Computed values

Crystal & Space group & Case & Method & Remark & Result & experiment \\
\hline
CaIrO3 & P6322 & at 2 GPa & hybrid DFT (HSE06) & - & mean atomic volume 13 Å³ per atom & CaIrO3 (Cmcm) at ambient pressure: volume = 11.30 Å³/atom (100 K, diffraction) \\
Pb2BiNbO6 & C2/m & - & DFT (r2SCAN) & - & hole eff. mass (directional harmonic avg.) 0.490 m0; median energy of optical excitations 5.625 eV & - \\
tetragonal GdCo$_2$Ge$_2$ & I4/mmm, #139 & [001]–[100] shear strain: +4.5% & PBEsol+U & - & magnetic moment 0.0 μ_B/atom & - \\
monoclinic RhAgP$_2$O$_8$ & C2/m, #12 & (001) plane strained biaxially by +1% & MS-PBEl & - & magnetic moment 0.1 μ_B/atom & - \\
orthorhombic La$_3$Pd$_4$Ag$_4$ & Immm, #71 & with the lattice vectors of La$_3$Pd$_4$Zn$_4$ & DFT (r2SCAN) & - & Debye characteristic temperature from elastic data 190.8 K & - \\
La2IrIn8 & P4/mmm & +2% uniaxial strain along [110] & DFT (PBEsol) & - & mean density of states in a window of roughly ±0.4 eV centred on E$_F$ 0.410 states/eV per atom; strain energy 2.686 meV/atom; stress along the uniaxial loading direction (positive for tension) 1.689 GPa & - \\
tetragonal SmRhP & I4$_1$md, #109 & - & DFT (PBEsol) & - & mean density of states in a window of roughly ±0.2 eV centred on E$_F$ 3.448 states/eV per atom; spin polarization around the Fermi energy 83.57 %; highest spin moment of any atom 5.446 μ_B & - \\
rhombohedral Li$_2$SiWO$_6$ & R$\bar{3}$, #148 & R$\bar{3}$ site ordering, fraction of unlike pairs = 100% & DFT (r2SCAN) & - & ΔH$_f$ -2.5 eV atom⁻¹ & - \\
3C-AlN & - & pressure: 12 GPa & SCAN+rVV10 & - & effective mass of electrons 0.37 m0 & - \\
orthorhombic Na$_2$SO$_4$ & Cmcm, #63 & - & DFT (LDA) & - & theoretical minimum vertical band gap 5.140 eV & - \\
Hf5S6Te4 & P3m1 & +2.25% biaxial strain in the (0001) plane & DFT (LDA) & - & mean density of states in a window of roughly ±0.4 eV centred on E$_F$ 0.267 states/eV per atom & - \\
BaRh2Sn & P63/mmc & - & DFT (r2SCAN) & - & cell length a 4.569 Å; lattice parameter c 11.20 Å; mass per unit volume 7.577 g/cm3; mean nearest-neighbour distance 2.791 Å; min. Ba–1NN distance 3.170 Å; maximum first-shell Ba–neighbour separation r$_{max}$ 3.170 Å & - \\
triclinic Al$_5$GaP$_5$As & P1, #1 & - & hybrid DFT (HSE06) & - & ΔH$_f$ -0.7 eV atom⁻¹ & - \\
orthorhombic CuSn$_3$Zn$_2$O$_6$ & Cmm2, #35 & - & r2SCAN+D3(BJ) & doubtful: the gap is so narrow that the bands may be inverted & effective mass of electrons 1.31 m0 & - \\
monoclinic Al$_2$SSe$_2$ & Cc, #9 & -0.5% [001] uniaxial strain & DD-RSH-CAM & - & theoretical bandgap energy 4.2 eV & - \\
Li2MoO4 & Fd-3m & - & PET-OMAD-S (machine-learned potential) & - & shear modulus (VRH average) 44.52 GPa; Hill Young's modulus E$_H$ 112.7 GPa; elastic stiffness coefficient c$_{11}$ 119.5 GPa; elastic stiffness coefficient c$_{12}$ 60.19 GPa; elastic stiffness coefficient c$_{44}$ 58.49 GPa; Poisson's ratio (Voigt–Reuss–Hill average) 0.265 & - \\
alpha-NiS & P6$_3$/mmc, #194 & - & DFT (LDA) & - & mean density of states in a window of roughly ±0.2 eV centred on E$_F$ 0.645 states/eV per atom & - \\
orthorhombic Y$_2$Ni$_2$Zn & Immm, #71 & - & PET-OMat-S (machine-learned potential) & - & mean atomic volume 19 Å³ per atom & - \\
cubic PtCuGaAl & F$\bar{4}$3m, #216 & - & HSEsol+SOC & - & softest optical mode frequency at q = 0 (negative if unstable) 96.15 cm-1 & - \\
monoclinic ordered BaMg$_{0.5}$Hg$_{0.5}$O$_2$ & P2/m, #10 & - & DFT (PBEsol) & - & softest optical mode frequency at q = 0 (negative if unstable) 18.86 cm-1; mean electronic dielectric constant ε$_∞$ 3.863; directionally averaged long-wavelength refractive index 1.965 & - \\
hexagonal PtZn$_2$Ge & P6$_3$/mmc, #194 & - & DFT (PBEsol) & - & ΔH$_f$ -0.3 eV atom⁻¹ & - \\
trigonal KLi$_2$IrH$_6$ & P$\bar{3}$m1, #164 & - & SevenNet-0 (machine-learned potential) & - & mean atomic volume 14 Å³ per atom & - \\
cubic TaSTe & F$\bar{4}$3m, #216 & - & PET-OMat-S (machine-learned potential) & - & mean atomic volume 25 Å³ per atom & - \\
tetragonal CrRh$_2$Pb & I4/mmm, #139 & (001) plane strained biaxially by +1% & PET-OMat-S (machine-learned potential) & - & mean atomic volume 16 Å³ per atom & - \\